DFT results

Na and Zr on each other's sites in Na2ZrSe3 (C2/m, #12) (charge: 0) was studied in DFT (r2SCAN), where its energy to exchange two nearby atoms equals 0.85 eV.
Within r2SCAN+rVV10 with HSE06 band edges, the H interstitial (H(i)) in TlLuTe2 (R-3m, #166) is found to have a transition level above valence band (0/-1) of 0.01 eV and a transition level below conduction band (0/-1) of 0.95 eV.
ZrSnTe(101) (P4/nmm, #129) (terminated by Te over Sn) was studied in DFT (r2SCAN), where its tensile surface stress averaged over directions equals 2.4 N/m.
A S antisite on the Hg site (S(Hg)) in CuHg2BS4 (I-4, #82) (2c position, (x, y, z) = (0, 0.5, 0.25), growth chemical potentials minimizing the defect's E_form) was studied in r2SCAN with HSE06 band edges (remark: further charges may be stable), where its formation energy with Fermi level at valence band top (charge 0) equals 1.44 eV.
Within r2SCAN+rVV10, MgTe(210) (F-43m, #216) (terminated by a half-occupied layer of Te over Mg, from the bulk band edges) is found to have an electron affinity of 3.6 eV.
A random alloy of AlGaN (Al content 75%) (P63mc, #186) was studied in hybrid DFT (HSE06), where its calculated band gap with spin-orbit coupling equals 4.89 eV and its calculated gap bowing equals 0.58 eV. As measured, Al0.75Ga0.25N (alloy, wurtzite, P63mc) has a band gap of 5.25 eV (film, 300 K, deep-UV photoluminescence).
A substitutional C impurity at the As site (C(As)) in PtSi3As2 (P1, #1) (1a (0.94, 0.56, 0.59)) was studied in r2SCAN with HSE06 band edges, where its transition level above valence band (0/-1) equals 0.01 eV and its transition level below conduction band (0/-1) equals 0.75 eV.
Within DFT (r2SCAN), the (011) surface of HfZr2NiIr2Ga3 (Amm2) (ending in half a plane of Ga over ZrNiGa, Ga, Ir and Hf) is found to have a work function of 4.3 eV.
Within DFT (r2SCAN), a N antisite on the B site next to the H interstitial (N(B)–H(i)) in h-BN is found to have a binding energy (positive if they attract) (N_B(0) + H_i(+1) → N_B–H_i(+1)) of 1.36 eV and a binding energy (positive if they attract) (N_B(0) + H_i(0) → N_B–H_i(0)) of 2.50 eV.
Within DFT (r2SCAN), the (11-20) surface of Sc3AlO6 (R-3) (ending in half a plane of Sc over O, from the bulk band edges) is found to have an electron affinity of -0.5 eV.
Within DFT (r2SCAN), the (001) surface of Gd2TiO5 (Pnma) (ending in O over Gd, from the bulk band edges) is found to have an ionization energy of 5.8 eV.
LiPdGaF6(10-10) (P-31c, #163) (terminated by a half-occupied layer of Pd2F4 over LiGaF4, from the bulk band edges) was studied in DFT (r2SCAN), where its ionization energy equals 7.9 eV.
A substitutional Be impurity at the B site (Be(B)) in LiGeBO4 (I-4, #82) (defect formation energy minimized over growth conditions) was studied in r2SCAN with HSE06 band edges (remark: further charges may be stable), where its formation energy with Fermi level at valence band top (charge 0) equals 2.43 eV and its formation energy with Fermi level at valence band top (charge -1) equals 4.13 eV.
Within DFT (r2SCAN), the (10-1) surface of NaPb2IO6 (P21/c) (ending in O over O and O) is found to have an outer atoms move out from slab middle (O) of 0.03 Å.
A substitutional Eu impurity at the Ca site (Eu(Ca)) in Ca2LaNbO6 (R3, #146) (3a (0, 0, 0)) was studied in r2SCAN with HSE06 band edges, where its unpaired electrons (charge +2) equals 5, its unpaired electrons (charge +1) equals 6 and its unpaired electrons (charge 0) equals 7.
Within r2SCAN+rVV10 with HSE06 band edges, an As antisite on the In site (As(In)) in In3AsSe6 (P-1, #2) (Wyckoff position 2i (0.35, 0.64, 0.64), at the chemical potential limit that most favours the defect) is found to have a formation energy with Fermi level at valence band top (charge 0) of 0.17 eV, a formation energy with Fermi level at valence band top (charge -1) of 1.91 eV and a formation energy with Fermi level at valence band top (charge -2) of 3.54 eV.